Compound; Space group; Case; experiment; Functional; Result
PtCu3; Pm-3m; compare: elements; formation enthalpy = -43.2 kJ/mol; LDA; "volume in LDA 11.95 Å³ per atom; formation energy in LDA -0.128 eV per atom"
NaAlO2 (sodium aluminate); Pna2_1; -; refractive index = 1.566 (at 589 nm); r²SCAN, of the electrons alone, at long wavelengths; "refractive index 1.579; birefringence 0.015"